DFT results

Au2Nb (space group P6/mmm) by r2SCANh => lattice constant a 4.656 Å, lattice constant c 2.726 Å; vs expt.: a = 4.61, c = 2.72 Å (diffraction)